Simulation summary

Task: estimate the r²SCAN result for LaAlO3 in #11.
Answer: bulk modulus K 128 GPa
Experiment gives LaAlO3 (R-3c) a bulk modulus of 190 GPa.

Task: estimate the DD-RSH-CAM result for CH5NO2 in #7 (under 3 GPa).
Answer: computed smallest direct gap 9.241 eV

Q: What does r²SCAN give for RbKCdS2 in I-4m2?
A: The E_form is -0.89 eV atom⁻¹.

Q: What does PET-OMAD-S+D3(BJ) (machine-learned potential) give for ZnInGaSe3Te in #1?
A: The polycrystalline shear modulus in the Voigt-Reuss-Hill approximation is 21.76 GPa, the Young's modulus E in the Hill approximation is 55.23 GPa, the Voigt-Reuss-Hill Poisson ratio ν_VRH is 0.269, the polycrystalline longitudinal sound velocity is 3.471 km/s, the polycrystalline transverse sound velocity is 1.952 km/s and the ΘD (elastic) is 219.6 K.

Task: estimate the r²SCAN result for VCr3 in Fm-3m.
Answer: lattice parameter a 5.711 Å, density 7.380 g cm⁻³ and avg. NN distance rNN 2.473 Å

Q: What does LDA give for MoNb5N6 in #187?
A: The DOS within ~0.4 eV of EF is 0.290 states/eV per atom.

Task: estimate the r²SCAN result for PtPd3Mn4 in #139 (-2.4% axial strain in the [100] direction).
Answer: DOS within ~0.4 eV of EF 0.343 states/eV per atom, highest phonon frequency at q = 0 for the cell used in the calculation 236.9 1/cm, largest atomic spin magnetic moment 4.188 Bohr magnetons, strain energy 3.784 meV/atom and stress along the uniaxial loading direction (positive for tension) -3.249 GPa

Q: What does sX-LDA give for AgCN in #183?
A: The volume per atom is 18.0 Å^3/atom.